formula & symmetry & case & functional & remark & result & experiment \\
\hline
hexagonal Mn$_3$Ga & P6$_3$/mmc & (0001)-oriented surface, 6.1 Å thick layer & DFT (LDA) & - & E$_{vac}$ − E$_F$ 5.13 eV & - \\
tetragonal RhAl$_3$ & P4/mmm & - & DFT (LDA) & - & calculated electronic band gap 0.00 eV & - \\
orthorhombic TiVO$_4$ & Pmn2$_1$ & (100)-oriented surface, 8.7 Å thick layer & DFT-PBE & - & E$_{surf}$ 0.96 J m⁻² & - \\
wurtzite GaP & P6$_3$mc & - & HSE06@PBE & - & calculated direct band gap 2.033 eV & GaP (P63mc): band gap 2.19 eV (nanostructure, film, 10 K, photoluminescence excitation) \\
monoclinic Hf$_4$ZrTi$_2$IrSi$_8$ & Pm & Ni substituting for Si (NiSi) (site 8 of 8), site fraction 1/16 & DFT-r2SCAN & - & near-Fermi-level density of states (DOS, window half-width ≈ 0.4 eV) 0.403 states/eV per atom & - \\
rhombohedral Hf$_2$ZrSe$_6$ & R$\bar{3}$ & neutral Zr self-interstitial ($\mathrm{Zr_{i}}$), 36-atom supercell, elemental reference states & MACE-MPA-0 (machine-learned potential) & doubtful: it includes the strain energy of another functional's geometry & E$_f$ -1.74 eV & - \\
trigonal Ga$_3$AsSb$_2$ & P3m1 & (11$\bar{2}$0)-oriented surface, 8.6 Å thick layer & DFT-PBE & - & average distance from each atom to its closest neighbor 2.577 Å; distance between the top and bottom atomic planes of the slab 7.253 Å; shortest interatomic distance 2.460 Å & - \\
cubic LiNiCdIn & F$\bar{4}$3m & (110)-oriented surface, 9.0 Å thick layer & DFT-PBE & - & E$_{vac}$ − E$_F$ 4.10 eV & - \\
Zr3GeO8 & I-42m & - & HSE06@PBE & - & calculated largest gap near E$_F$ 6.103 eV; calculated electronic gap between occupied and empty levels 6.103 eV & - \\
Zr$_2$CS MAX phase & P6$_3$/mmc & Cl substituting for C (ClC), site fraction 1/8 & DFT (LDA) & - & near-Fermi-level density of states (DOS, window half-width ≈ 0.4 eV) 0.367 states/eV per atom & - \\
trigonal Pb$_2$SnS$_2$Te & P3m1 & - & DFT-PBE & - & formation energy -0.44 eV atom⁻¹ & - \\
tetragonal Na$_2$ClF & P4/mmm & - & optB88-vdW & - & B$_0$ 34 GPa & - \\
L12 MnNi$_3$ & - & (111)-oriented surface, 6.2 Å thick layer & DFT-PBE & - & E$_{surf}$ 2.02 J m⁻² & - \\
monoclinic ScAl$_3$O$_6$ & Cm & neutral O vacancy (VO) (next to 1 Al and 2 Sc), 30-site supercell & DFT-HSE06 & - & calculated electronic gap between occupied and empty levels 2.445 eV & - \\
wurtzite CuI & - & (10$\bar{1}$0)-oriented surface, 14.5 Å thick layer & rev-vdW-DF2 & doubtful: it includes the strain energy of another functional's geometry & E$_{surf}$ 0.23 J m⁻² & - \\
MoNi4 & I4/m & (001) surface, 3.5 Å film & DFT-PBE & - & near-Fermi-level density of states (DOS, window half-width ≈ 0.2 eV) 1.340 states/eV per atom & - \\